Calculated properties

formula; symmetry; method; theoretical energy gap [eV]; observed
Zn₂As₂O₇ (zinc pyroarsenate); C2/m; HSE06; 4.17; -
Cl1 Cu1 O2 Sr2; R3̄m; HSE06; 4.23; -
sulvanite Cu3NbSe4; P-43m; r²SCANh; 2.16; band gap 2.17 eV (powder, diffuse reflectance edge)
(C6H13N2)(H2AsO4)·H2O; P-1; HSE06; 5.59; -
CaHf2N3; P-3m1; r²SCAN; 0.00; -
Ag1 In1 Mg2 Se4; Pmn2₁; HSE06; 2.26; -
Cd1 Cu2 S2; P3̄m1; HSE06; 1.00; -
Cu1 Hg2 In1 Te4; Pmn2₁; HSE06; 0.49; -